First-principles data

AuCuIn2O4 (space group C2/m) was studied in vdW-DF, where its CBM effective mass equals 0.52 m_0.
Measurements on unstrained Re3B (Cmcm) find a volume of 12.21 Å³/atom (diffraction). Within r2SCAN meta-GGA, Re₃B (space group Cmcm, orthorhombic) (uniaxially strained by -1% along [100]) is found to have an average volume per atom of 12.3 A^3/atom.
Within vdW-DF2, RuNb₃O₈ (space group R3̄, rhombohedral) is found to have an average volume per atom of 11.4 A^3/atom.
Within GGA-PBEsol, InCo₃BiS₂ (space group R3̄m, rhombohedral) ((0001) in-plane biaxial strain of +1.5%) is found to have a calculated band gap of 0.00 eV.
Within r2SCAN+rVV10, BaK₂S₂ (space group P3̄m1, trigonal) (remark: doubtful) is found to have an orientationally averaged effective hole mass (harmonic average) of 2.564 m_0.
Ge₂BiSb₃Te₈ (space group Pm, monoclinic) ((001) in-plane biaxial strain of -0.75%) was studied in rev-vdW-DF2 (remark: doubtful: the gap is so narrow that the bands may be inverted), where its CBM effective mass equals 0.12 m_0.
RuCoAl₂ (space group Fm3̄m, cubic) was studied in GGA-PBEsol, where its elastic constant C44 equals 132.1 GPa, its orientationally averaged unscreened plasma frequency equals 5.676 eV, its orientation-averaged ρλ product equals 9.806 10⁻¹⁶ Ω m², its Poisson's ratio νH in the Hill approximation equals 0.256, its isotropic aggregate VP equals 7.110 km s⁻¹ and its transverse sound velocity vt of the polycrystalline aggregate equals 4.072 km s⁻¹.
Within PBE0, HfGeO₄ (space group P4̄m2, tetragonal) is found to have a calculated band gap of 3.12 eV.